DFT results

## NaNbO3 in Pm-3m
r2SCAN meta-GGA results
volume: 12.3 Å³ per atom
measured: volume 12.24 Å³/atom (diffraction)